Calculated properties

Nb5WSn2 (P-4m2)
functional: PBEsol
bulk modulus B_0: 190 GPa

Ba2O6SnTa (P4/mmm, tetragonal), at 12 gigapascals
functional: rSCAN
calculated energy gap: 0.0 eV

Ba2O3Zn (Pnma, orthorhombic), lattice fixed to that of Sr2ZnO3
functional: MACE-MPA-0+D3(BJ) (machine-learned potential)
remark: without LO-TO splitting
highest phonon wavenumber at q = 0 (without LO–TO splitting): 549 cm-1

AsC2Hf4Se (P-6m2, hexagonal)
functional: HSE12s+SOC
calculated energy gap: 0.0 eV

Al2AuPt3Y2 (P3m1, trigonal), lattice fixed to that of Y2Pt3NiAl2
functional: LDA
calculated energy gap: 0.0 eV

C4V3 (Immm, orthorhombic), lattice fixed to that of V3B4
functional: HSE06
DOS near E_F (about ±0.2 eV): 0.354 states/eV per atom

BiCu3Te4 (I4/mmm, tetragonal)
functional: HSE06
DOS near E_F (about ±0.2 eV): 0.529 states/eV per atom

AlNb3W2 (P4/mmm, tetragonal), lattice fixed to that of V3W2Al
functional: r2SCAN
electrical resistivity at 300 K: 18 uOhm cm

AgCu2Mg (P4/mmm, tetragonal)
functional: HSE06
DOS near E_F (about ±0.2 eV): 0.235 states/eV per atom
Fermi-surface average of v_F: 13.39 10⁵ m/s

2H-BaNiO3 (P63/mmc), -3% uniaxial strain along [0001], other dimensions held
functional: HSE06
mean nearest-neighbour distance: 2.040 Å
min. Ni–1NN distance: 1.842 Å
maximum first-shell Ni–neighbour separation r_max: 1.842 Å

ClN3Pb (P2_1/m, monoclinic), +0.8% strain applied along the [001] axis
functional: r2SCAN
static relative permittivity: 43

CsZnAs (P63/mmc)
functional: r2SCAN+D3(BJ)
hole effective mass (harmonic mean over directions): 0.142 mₑ

InSbSe3 (Cmc21)
functional: rVV10
remark: without LO-TO splitting
highest phonon wavenumber at q = 0 (without LO–TO splitting): 205 cm-1

GaInN4Y2 (R3m, rhombohedral), +1.2% strain applied along the [11-20] axis
functional: PET-OMAD-S+D3(BJ) (machine-learned potential)
strain energy per atom: 0.880 meV/atom
σ (uniaxial, tension positive): 1.489 GPa

Ba4Cu (Pm-3m, cubic), lattice fixed to that of Ba4Pt
functional: PBEsol
remark: doubtful
electrical resistivity at 300 K: 103 uOhm cm

ordered Rb1.5K0.5O (P-4m2, tetragonal)
functional: PBEsol
hole effective mass (harmonic mean over directions): 3.038 mₑ
polycrystalline shear modulus in the Voigt-Reuss-Hill approximation: 9.92 GPa
Hill-averaged Young's modulus: 26.63 GPa
C11: 41.63 GPa
C12: 32.37 GPa

C4K3N4Na (Fmm2, orthorhombic)
functional: PBEsol
remark: doubtful
hole effective mass (harmonic mean over directions): 4.013 mₑ

Zn4STe3 (I-42m)
functional: PBEsol
E_form: -0.5 eV/atom

MgCuZn (Pm)
functional: HISS
atomic volume: 15 Å³/atom

AlPd2Y (P6_3/mmc, hexagonal), at 12 gigapascals
functional: PET-OMAD-S (machine-learned potential)
atomic volume: 17 Å³/atom

Cs3CuF6 (P-1, triclinic), at 4 gigapascals
functional: r2SCAN
calculated energy gap: 2.0 eV

OS2Y2 (Cmc2_1, orthorhombic)
functional: r2SCAN+D3(BJ)
E_form: -3.0 eV/atom

Li2Ga2SeSTe2 (P1)
functional: r2SCAN
E_form: -0.9 eV/atom

SiS2 (P3221), at 1.5 GPa
functional: HSE06
calculated minimum direct band gap: 3.599 eV

TeSe3O8 (Ama2)
functional: PBEsol+D3(BJ)
remark: doubtful
hole effective mass (harmonic mean over directions): 1.496 mₑ

As2GeZn (Pna2_1, orthorhombic)
functional: PBEsol
atomic volume: 22 Å³/atom
experimental value: As2GeZn (I-42d): volume = 22.40 Å³/atom (diffraction)

Ge2MgPtY (I-4m2, tetragonal)
functional: PBEsol+SOC
DOS near E_F (about ±0.2 eV): 0.198 states/eV per atom

MoRh (P4/mmm)
functional: PBEsol
C13: 203.6 GPa
C33: 494.1 GPa
C44: 199.4 GPa
polycrystalline Poisson's ratio ν (Hill average): 0.273
polycrystalline P-wave velocity: 6.646 km/s
transverse acoustic velocity v_T in polycrystalline form: 3.717 km/s

Ga2S3SeZn (Cm, monoclinic)
functional: r2SCAN
electron effective mass m*: 0.21 mₑ

HfSnO4 (Cmmm)
functional: r2SCAN
maximum first-shell Sn–neighbour separation r_max: 2.078 Å

In6SbPTe4 (C2/m)
functional: SevenNet-l3i5 (machine-learned potential)
E_form: -0.2 eV/atom

SnGe3 (P3m1)
functional: HSE06
DOS near E_F (about ±0.2 eV): 0.020 states/eV per atom